Calculated properties

Hf₃Se₂ (space group #139); r2SCAN+D4 (remark: with spin-orbit coupling); energy above competing phases 31 meV/atom
ZnNaP (space group #129); a thermal average over PBEsol's bands (fitted to HSE06's); electrons' conductivity mass on HSE06's bands 0.286 mₑ
Bi₂₄Sb₂O₄₁ (space group #16); r2SCAN meta-GGA; largest coupling of a longitudinal thickness vibration 0.4 %; largest longitudinal piezoelectric strain coefficient 8.6 pC/N; largest longitudinal piezoelectric stress coefficient 0.41 C/m²; largest transverse coefficient e31,f of a clamped film 1.23 C/m²; largest longitudinal piezoelectric voltage coefficient 19.1 mV m/N; largest harvesting figure e31,f²/ε 2.6 GPa
tetradymite (Bi₂Te₂S), temperature: 600, bands: hse06, doping: 20; Boltzmann transport at a constant relaxation time (r2SCAN's bands fitted to HSE06's, with spin-orbit coupling); Seebeck coefficient with 10²⁰ holes per cm³ at 600 K from the bands alone 189 μV/K; conductivity mass with 10²⁰ holes per cm³ at 600 K 0.47 mₑ; complexity factor with 10²⁰ holes per cm³ at 600 K 2.9; peak power factor with holes at 600 K for 10 fs 26.6 μW/(cm K²); peak power factor with holes at 600 K for 10 fs along the best axis 30.5 μW/(cm K²); ratio of the best axis's peak power factor with holes at 600 K to the worst axis's at that doping 1.6
(101̄4) Zr₂CN surface (space group #166); r2SCAN meta-GGA; work function 2.75 eV
ZnHg₂O₃ (space group #36); r2SCAN meta-GGA; density 9.26 g/cm³; energy above competing phases 115 meV/atom; cohesive energy 2.52 eV/atom; states at Fermi level 0.02 per eV per atom
orthorhombic AIS; HSE06 with spin-orbit coupling where it matters, at 300 K; density-of-states mass of the electrons in HSE06 0.17 mₑ
tetragonal lanthanum oxyfluoride (space group #129); r2SCAN meta-GGA; volume 16.1 Å³/atom [measured: volume 16.32 Å³/atom (diffraction)]
In₄K (space group #139); r2SCAN+rVV10; magnetic moment 0.00 μB/atom
brownmillerite GaScSr₂O₅; evGW0 from r2SCAN; least direct gap by evGW0 5.45 eV
titanium oxysulfate (TiO(SO₄)) (space group #15); r2SCAN+rVV10; bulk modulus 79 GPa
scheelite-type yttrium arsenate (space group #88); r2SCAN+rVV10; shear modulus 80 GPa; Young's modulus 205 GPa
Bi4O7 (space group P-1); DD-RSH-CAM with spin-orbit coupling; calculated band gap 2.66 eV [measured: band gap 1.82 eV (powder, UV-vis diffuse reflectance)]
ordered Hf₀.₈Zr₀.₂C (space group #87); r2SCAN meta-GGA; ratio of the second-greatest to the greatest of the three principal plasma energies 1; share of sunlight that a flat surface absorbs 52 %; transmittance of daylight through a film 10 nm thick 33 %; plasmonic quality −ε1/ε2 at 633 nm 0.00; reflectance at 633 nm 45 %; contrast of the reflectance between polarisations at 633 nm 0 points
(101̄0) Hg₃Li surface (space group #194); r2SCAN meta-GGA; surface energy 0.34 J/m2
ZrMnO₃ (space group #161); HSE06 with independent particles, at long wavelengths; long-wave birefringence by independent particles on HSE06's bands 0.045; long-wave refractive index by independent particles on HSE06's bands 2.02
V₃Fe₂CuO₁₂ (space group #2); HSE06, on the structure from r2SCAN+U; electronic permittivity in HSE06 5.15
ZnSr₂S₃ (space group #62); r2SCAN+rVV10; volume 23.3 Å³/atom
wolframite indium tantalate; TASK; calculated excess of the least direct gap over the band gap in TASK 0.19 eV
GaGeS (space group #166); vdW-DF3-opt2; magnetic moment 0.00 μB/atom
lanthanum chromium borate (LaCr₃(BO₃)₄) (space group #155); HSE06, on the structure from r2SCAN+U, of the electrons alone, at long wavelengths; birefringence 0.094; refractive index 1.935
WVTa (space group #74); the Boltzmann equation for a metal (on r2SCAN's electron-phonon coupling, with PBEsol's spin-orbit correction); mean free path of electrons at 300 K in r2SCAN, with any correction for spin-orbit coupling 12.0 nm; phonon-limited resistivity at 300 K in r2SCAN, with any correction for spin-orbit coupling 15.03 μΩ cm; resistivity at 300 K of a square wire 8 nm wide in r2SCAN, with any correction for spin-orbit coupling 30.3 μΩ cm; Drude lifetime of the electrons at 300 K in r2SCAN, with any correction for spin-orbit coupling 18.4 fs; ratio of the highest to the lowest resistivity by direction in r2SCAN, with any correction for spin-orbit coupling 1.22; phonon-limited resistivity at 300 K along the best direction in r2SCAN, with any correction for spin-orbit coupling 13.49 μΩ cm
gray arsenic (space group #166), gap: HSE06, wavelength: 248, period: 100, width: 30, height: 150; Meep, on r2SCAN; wire-grid extinction ratio at 248 nm 21.6 dB; wire-grid transmittance at 248 nm 53 %
Li4ScPd3 (space group Immm); anisotropic Eliashberg theory in r2SCAN; superconducting temperature by anisotropic Eliashberg theory in r2SCAN 0.0 K